{"formula": "AuCd5", "sg": "P-62m", "xc": "PET-OMat-S (machine-learned potential)", "remark": "doubtful: it relaxed to a cell whose proportions differ from the given one's by over 8%", "elastic tensor component C11 [GPa]": 91.95, "elastic tensor component C12 [GPa]": 45.16, "elastic tensor component C13 [GPa]": 38.27, "elastic tensor component C33 [GPa]": 48.38, "elastic tensor component C44 [GPa]": -35.84}
{"formula": "Ge3Ga3Sb3SeS2", "sg": "P31m", "case": "+1% uniaxial strain along [11-20]", "xc": "rVV10", "remark": "without LO-TO splitting", "maximum zone-center phonon frequency (no LO-TO splitting) [cm^-1]": 266}
{"formula": "MgNi2Al", "sg": "Fm-3m", "xc": "DFT-HSE06", "electronic density of states near the Fermi level (within about 0.2 eV) [states/eV per atom]": 0.402, "mean Fermi speed [10⁵ m/s]": 8.376}
{"formula": "Sr2Ir2GaGe", "sg": "P4mm", "xc": "DFT-r2SCAN", "bulk resistivity × MFP, c direction [10⁻¹⁶ Ω m²]": 22.14}
{"formula": "ZnCd2O3", "sg": "Cmc21", "xc": "DFT-PBEsol", "Voigt–Reuss–Hill shear modulus [GPa]": 22.40, "Hill Young's modulus E_H [GPa]": 63.14, "maximum zone-centre vibrational frequency of the computational cell [cm^-1]": 512.4, "alloy formation enthalpy from the P63mc parent compounds ZnO and CdO [meV per atom]": 0.145, "ν_H": 0.410, "longitudinal sound speed in the polycrystalline material [km/s]": 4.754}
{"formula": "Ca2P", "sg": "R-3m", "xc": "rev-vdW-DF2", "average volume per atom [Å³ per atom]": 34.0}
{"formula": "MgHgZnS3", "sg": "Imm2", "xc": "DFT-PBEsol", "remark": "without LO-TO splitting", "maximum zone-center phonon frequency (no LO-TO splitting) [cm^-1]": 359}
{"formula": "delafossite CuScO2", "sg": "R-3m", "xc": "PET-MAD-S 1.6 (machine-learned potential)", "average volume per atom [Å³ per atom]": 12.7, "observed": "volume 12.75 Å³/atom (diffraction)"}
{"formula": "Cu2Sn", "sg": "Fm-3m", "xc": "r²SCAN-L", "average volume per atom [Å³ per atom]": 18.3}
{"formula": "TiMoNi", "sg": "I4mm", "xc": "DFT-r2SCAN", "average volume per atom [Å³ per atom]": 13.9}
{"formula": "Rb2PbCd2Te4", "sg": "C2/m", "xc": "DFT (LDA)", "calculated lowest direct bandgap [eV]": 1.312}
{"formula": "LaZnAs", "sg": "P3m1", "xc": "DFT-PBEsol", "compression modulus [GPa]": 68}